ZnTe (zinc telluride) (space group F4̄3m, #216), +3% shear deformation between [001] and [110] by DFT (PBEsol) (remark: without LO-TO splitting) → ω_max(Γ) 184 cm⁻¹ [measured: unstrained ZnTe (zinc blende, F-43m): highest zone-centre phonon = 177 cm⁻¹ (single crystal, 300 K, off-resonance Raman)]
magnesium aluminum nitride (Mg₆Al₂N) (space group Fm3̄m, #225), at the lattice parameters of Mg₆In₂N by DFT (PBEsol) (remark: without LO-TO splitting) → ω_max(Γ) 428 cm⁻¹
vanadium iron boride (VFeB₂) (space group Amm2, #38), at a pressure of 10 GPa by PET-OMat-S (machine-learned potential) (remark: without LO-TO splitting) → ω_max(Γ) 841 cm⁻¹
intermetallic HfPd₂Ag (space group P4/mmm, #123) by r2SCAN meta-GGA (remark: without LO-TO splitting) → ω_max(Γ) 186 cm⁻¹
InGa2P3 (space group I-4m2), -1.2% biaxial strain in the (001) plane by GFN1-xTB (tight binding) (remark: without LO-TO splitting) → ω_max(Γ) 355 cm⁻¹
LuSbO4 (space group I41/a) by DFT (PBEsol) (remark: without LO-TO splitting) → ω_max(Γ) 711 cm⁻¹
intermetallic Mn₃Ru (space group Pm3̄m, #221) by PET-OMat-S (machine-learned potential) (remark: without LO-TO splitting) → ω_max(Γ) 243 cm⁻¹
RuO₂ (ruthenium dioxide) (space group P4₂/mnm, #136) by GFN1-xTB (tight binding) (remark: without LO-TO splitting) → ω_max(Γ) 532 cm⁻¹ [measured: highest zone-centre phonon = 716 cm⁻¹ (rutile, single crystal, B2g, highest of Raman-active modes only, Raman scattering)]
brookite titanium dioxide (space group Pbca, #61), ε = +1.6% along [001], all other strain components zero by r2SCAN meta-GGA (remark: without LO-TO splitting) → ω_max(Γ) 840 cm⁻¹ [measured: unstrained TiO2 (rutile, P42/mnm): highest zone-centre phonon = 826 cm⁻¹ (Raman)]
Mg₃SiO (space group Pm3̄m, #221) by MACE-MPA-0 (machine-learned potential) (remark: without LO-TO splitting) → ω_max(Γ) 375 cm⁻¹
strontium cobalt silicide (SrCo₂Si₂) (space group I4/mmm, #139), at the lattice parameters of SrCo₂Ge₂ by r2SCAN meta-GGA (remark: without LO-TO splitting) → ω_max(Γ) 374 cm⁻¹
GaAl₂PAs₂ (space group P3m1, #156), at a pressure of 2 GPa by r2SCAN meta-GGA (remark: without LO-TO splitting) → ω_max(Γ) 440 cm⁻¹
delafossite silver aluminate (space group R3̄m, #166) by DFT (PBEsol) (remark: without LO-TO splitting) → ω_max(Γ) 695 cm⁻¹ [measured: highest zone-centre phonon = 711 cm⁻¹ (3-layer polytype, powder, Raman)]
InAl₂B₂N₅ (space group Imm2, #44), +1.5% [001] uniaxial strain by r2SCAN meta-GGA (remark: without LO-TO splitting) → ω_max(Γ) 941 cm⁻¹
intermetallic SrMg₂PtPb (space group I4mm, #107) by MACE-MPA-0 (machine-learned potential) (remark: doubtful: it relaxed to a cell whose proportions differ from the given one's by over 8%; without LO-TO splitting) → ω_max(Γ) 243 cm⁻¹
AlGa₃P₂As₂ (space group P3m1, #156), at a pressure of 4 GPa by DFT (PBEsol) (remark: without LO-TO splitting) → ω_max(Γ) 446 cm⁻¹
In₃AlPAs₃ (space group R3m, #160) by MACE-MPA-0 (machine-learned potential) (remark: without LO-TO splitting) → ω_max(Γ) 331 cm⁻¹
1T-platinum ditelluride, +1.5% shear deformation between [11̄00] and [112̄0] by DFT (PBEsol) (remark: without LO-TO splitting) → ω_max(Γ) 172 cm⁻¹
gallium tin selenide (GaSnSe₃) (space group P3̄1m, #162) by rVV10 (remark: without LO-TO splitting) → ω_max(Γ) 217 cm⁻¹
vanadium ruthenium oxide (VRuO₄) (space group Cmmm, #65) by CHGNet 0.3.0 (machine-learned potential) (remark: doubtful: it relaxed to a cell whose proportions differ from the given one's by over 8%; without LO-TO splitting) → ω_max(Γ) 547 cm⁻¹
intermetallic InYAuAg (space group F4̄3m, #216) by r2SCAN meta-GGA (remark: without LO-TO splitting) → ω_max(Γ) 156 cm⁻¹
MgHgPb₂As₃P (space group P1, #1) by PET-OMAD-S+D3(BJ) (machine-learned potential) (remark: without LO-TO splitting) → ω_max(Γ) 360 cm⁻¹
intermetallic NiPt (space group Pm3̄m, #221), at the lattice parameters of NiAl by DFT (PBEsol) (remark: without LO-TO splitting) → ω_max(Γ) 265 cm⁻¹
gallium aluminum arsenide (GaAl₇As₈) (space group P3m1, #156) by DFT (PBEsol) (remark: without LO-TO splitting) → ω_max(Γ) 384 cm⁻¹